YPdSn (P-6m2) | r2SCAN | volume per atom: 22 Å^3/atom
hafnium diphosphide (P4/nmm) | PBEsol | volume per atom: 16 Å^3/atom
BaMg2Bi2 (P-3m1) | r²SCAN+rVV10 | volume per atom: 34 Å^3/atom [measured: volume 33.63 Å³/atom (diffraction)]
BaCo4P10Si2 (C2/m) | r2SCAN | volume per atom: 14 Å^3/atom
BH4K3 (P3m1) | r²SCAN+rVV10 | volume per atom: 28 Å^3/atom
La2MgRu3 (R-3m) | r2SCAN | volume per atom: 20 Å^3/atom
Mg3Pd3Sb2Sn (P3m1) | PBEsol | volume per atom: 21 Å^3/atom
Al3B8W (P6/mmm) | r2SCAN | volume per atom: 8 Å^3/atom
ThPtCd (P-62m) | r2SCAN | volume per atom: 23 Å^3/atom
BaPtSn2Bi (I4mm) | LDA | volume per atom: 27 Å^3/atom
BaPd (Pm-3m) | r2SCAN | volume per atom: 29 Å^3/atom
GeIr3Zn2 (P4/nmm) | r2SCAN | volume per atom: 14 Å^3/atom
CsFO2Se (P2_1/m) | r²SCAN+rVV10 | volume per atom: 22 Å^3/atom
HOSc (R-3m) | r2SCAN | volume per atom: 10 Å^3/atom
AcBrO2Sn (I4mm) | r2SCAN | volume per atom: 22 Å^3/atom
Ag3LiO2 (Ibam) | r2SCAN | volume per atom: 14 Å^3/atom [measured: volume 14.10 Å³/atom (diffraction)]
BCsLi2N2 (I4/mmm) | PBEsol | volume per atom: 13 Å^3/atom
antimony sesquioxide (Ama2) | r2SCAN | volume per atom: 20 Å^3/atom [measured: Sb2O3 (Fd-3m): volume 17.34 Å³/atom (diffraction)]
L12 Ga3Lu | r²SCANh | volume per atom: 18 Å^3/atom [measured: volume 18.11 Å³/atom (diffraction)]
CoHfLiSn (F-43m) | r²SCAN+rVV10 | volume per atom: 15 Å^3/atom
KNbO6W (Pnma) | r2SCAN | volume per atom: 16 Å^3/atom
La2STe2 (Cmc2_1) | r²SCAN+rVV10 | volume per atom: 33 Å^3/atom
LiLuTe2 (P3m1) | r²SCAN+rVV10 | volume per atom: 30 Å^3/atom
Ni3Pt3SnTe2 (I4mm) | r2SCAN | volume per atom: 17 Å^3/atom